Calculated properties

| crystal | space group | case | theory | result | expt. |
|---|---|---|---|---|---|
| Hf₂SnSiO₈ | I-4m2 | - | PBEsol | mean atomic volume 12 Å³/atom | - |
| ScCu₂GaO₄ | P-3m1 | +1.6% strain along the [0001] axis, no transverse cell relaxation | PBE+U | ΔE vs. the undeformed cell 3.421 meV atom⁻¹; σ (uniaxial, tension positive) 5.930 GPa | - |
| M'-type yttrium tantalate | - | uniaxial [001] strain of +1% | PBEsol | length of lattice vector a 5.094 angstrom; cell length b 5.403 angstrom; cell parameter along the c axis 5.340 angstrom; ρ_calc 7.601 g/cm^3; mean distance to the closest neighbouring atom 1.981 angstrom; shortest bond length from Y to its first coordination sphere 2.286 angstrom | YTaO4 (M' monoclinic, P2/c): a = 5.295, b = 5.46, c = 5.108 Å (300 K, P2/a setting, powder XRD, on the paper's own axes), density 7.55 g/cm³ (lightly doped phosphor) |
| InTe | R3m | - | PBE+D3 | lowest optical-branch frequency at the BZ center (negative for an imaginary mode) 35.88 cm-1 | - |